Crystal  Symmetry  Case  Method  Remark  Result  experiment
Ba2LaRuO6  P-1, no. 2  oxygen-site arsenic (site 3 of 3), substitution level 1/18  HSE  not the ground state  substitution energy E_sub 5.31 eV  -
In3Ga3AsSb5  Cm, no. 8  neutral gallium self-interstitial, 36-atom supercell  optB88-vdW  -  DOS near E_F (about ±0.4 eV) 0.135 states/eV per atom  -
lanthanum zirconate  Fd-3m, no. 227  oxygen-site silicon (next to 4 La), substitution level 1/28  MACE-MPA-0 (machine-learned potential)  -  substitution energy E_sub 10.20 eV  -
ordered PtS0.5Se0.75Te0.75  Pm, no. 6  -  HSE  -  DOS near E_F (about ±0.4 eV) 0.201 states/eV per atom  -
BaMg2Au  R3m, no. 160  gold-site cadmium, substitution level 1/8  LDA  doubtful: it includes the strain energy of another functional's geometry  substitution energy E_sub 1.21 eV  -
Mo5Ag2  I4/mmm, no. 139  -  PET-OMat-S (machine-learned potential)  -  B_0 162 GPa  -
YBiO3  C2/c, no. 15  bismuth-site lead, substitution level 1/8  HSE  -  theoretical widest band gap in the vicinity of the Fermi level 2.365 eV; theoretical energy of the lowest unoccupied state relative to the highest occupied state 1.347 eV; net spin magnetic moment per cell 1 μB; largest local spin magnetic moment μ_spin 0.255 μB  YBiO3 (defective fluorite-type cubic, Fm-3m): smallest direct gap 3.6 eV (film, spectroscopic ellipsometry and optical transmission)
InGa3Al3As7  R3m, no. 160  neutral antisite aluminum on the arsenic sublattice (site 3 of 7), 42-atom supercell  TASK  doubtful: the moment doesn't fit the electron count, so bands are partly filled on this k-mesh  net spin magnetic moment per cell 1.748 μB; largest local spin magnetic moment μ_spin 0.174 μB  -